Simulation summary

tetragonal La2CuSb2 in P-4m2, No. 115 / r2SCAN+rVV10 / density 6.81 g/cm³ / cohesive energy 4.75 eV/atom / states at Fermi level 0.352 per eV per atom
triclinic Cd(NO3)Br in P1, No. 1 / DD-r2SCANH with spin-orbit coupling / calculated band gap 5.6 eV
hexagonal Li2ScAgB4 in P-6m2, No. 187 / r2SCAN+rVV10 / density 3.91 g/cm³ / energy above competing phases 60 meV/atom / cohesive energy 4.89 eV/atom / states at Fermi level 0.22 per eV per atom
KCuIn2S4 in I-4 / r2SCAN / density 3.75 g/cm³
monoclinic LaCBr in C2/m, No. 12 / r2SCAN+rVV10 / mean plasma frequency within the layers 3.82 eV
monoclinic SrSc2Se4 in P2/m, No. 10 / r2SCAN+rVV10 / static dielectric constant 15
tetragonal Ti2TcIn in P4/mmm, No. 123 / r2SCAN with the coupling to phonons / Sommerfeld coefficient γ in r2SCAN 3.60 mJ/(mol K²)
orthorhombic BiHg2Cl5 in Pmc2_1, No. 26 / r2SCAN / electronic permittivity 4.24 / lowest optical vibration at Γ -22 cm⁻¹ / highest vibration at Γ, with the longitudinal shift 299 cm⁻¹
TbSiBO5 in P21/c / r2SCAN / strongest infrared line 1128 cm⁻¹ / strength of the strongest infrared line 1397 km/mol per formula unit / strength per volume of all the infrared lines 82.49 km/mol per Å³ / share of the strongest infrared line in the strength of all 20 % / highest vibration at Γ, without the longitudinal shift 1128 cm⁻¹
hexagonal HfBr3 in P6_3/mcm, No. 193 / rev-vdW-DF2 / density 5.76 g/cm³ / energy above competing phases 10 meV/atom / states at Fermi level 0.47 per eV per atom
monoclinic LaAcC4 in C2/m, No. 12 / PBEsol, fully quasi-harmonic / mean linear thermal expansion at 300 K in the full quasi-harmonic approximation by PBEsol 10.2 10⁻⁶/K
Bi2SbTeI in R3m / rev-vdW-DF2 / formation energy -0.1 eV/atom
rhombohedral Li2CdMnF6 in R3, No. 146 / r2SCAN+U / depth of the polar well 12.3 meV per atom / barrier to reversing the polarisation 36.8 meV per atom
tetragonal NaBeN in P4/nmm, No. 129, carriers: electrons / a thermal average over PBEsol's bands (fitted to HSE06's) / electrons' conductivity mass on HSE06's bands 0.582 mₑ
tetragonal LaIrSi in I4_1md, No. 109 / PBE / formation energy -0.9 eV/atom
1T-TiS2 / HSE06 / calculated band gap 0.6 eV; vs experiment: band gap 0.3 eV (give or take 0.1, an indirect gap, at an unstated temperature, by angle-resolved photoemission, on a nearly stoichiometric sample)
monoclinic CuZnSn3P5 in P2_1, No. 4 / r2SCAN+rVV10, averaged at 300 K / mean hole mass 0.45 mₑ
C14 Laves phase Mg2Cu3Si / r2SCAN, from the optical spectrum / plasma energy of the free electrons 5.42 eV
beta-LiAsSe2 / DD-RSH-CAM with spin-orbit coupling / calculated excess of the least direct gap over the band gap by DD-RSH-CAM 0.11 eV
orthorhombic HfSnO4 in P2_12_12, No. 18 / HSE06 / net magnetic moment 0.0 μB/atom
rock-salt MgSe / r2SCAN, averaged at 300 K / mean hole mass 0.83 mₑ
Ho2CF2 in P-3m1 / r2SCAN / density 8.84 g/cm³ / energy above competing phases -102 meV/atom
trigonal BaSrNi2P2 in P-3m1, No. 164 / r2SCAN / calculated band gap 0.0 eV
hexagonal Tl3BO3 in P6_3/m, No. 176 / HSE06 / calculated band gap 2.1 eV
hexagonal Na3Li4Zn3Cl13 in P6_3, No. 173 / r2SCAN / electronic permittivity 2.53 / lowest optical vibration at Γ 35 cm⁻¹ / highest vibration at Γ, with the longitudinal shift 442 cm⁻¹ / mean frequency of the polar vibrations 106 cm⁻¹
orthorhombic Ga3Al2P3S3 in Pmm2, No. 25 / r2SCAN / calculated band gap 2.2 eV
monoclinic WTeO5 in P2_1, No. 4 / at 0 K, r2SCAN / largest clamped Pockels coefficient r 29.13 pm/V / largest clamped n³r 272.5 pm/V / largest clamped n³r over the permittivity along the field 13.31 pm/V
AgYOS in P4/nmm / r2SCAN+rVV10 / calculated least direct gap 1.62 eV
Hf3GeO8 in I-42m, gap: G0W0 / the Bethe-Salpeter equation (on r2SCAN's bands) / binding energy of the lowest singlet exciton by the Bethe-Salpeter equation 0.768 eV / height of the first bright exciton above the lowest singlet 199 meV / separation of the lowest singlet from the first that isn't dark 0.000 meV / total oscillator strength of the first bright exciton 1.29 per nm³ / best-polarised oscillator strength of the first bright exciton 3.9 per nm³ / height of the lowest singlet exciton above the lowest triplet 44.9 meV
tetragonal SrPt2Ge2 in P4/nmm, No. 129 / r2SCAN / share of sunlight that a flat surface absorbs 35 % / plasmonic quality −ε1/ε2 at 633 nm 0.86 / reflectance at 633 nm 68 % / transmittance of daylight through a film 10 nm thick 39 % / contrast of the reflectance between polarisations at 633 nm 3 points / mean ε2 of the transitions between bands from 800 to 2500 nm 35.7
weberite Pb2Sb2O7 in Ima2, No. 46 / r2SCAN / density 8.24 g/cm³ / energy above competing phases 3 meV/atom / cohesive energy 4.29 eV/atom
tetragonal CoCuSi4 in P4/mmm, No. 123 / PBEsol / calculated band gap 0.0 eV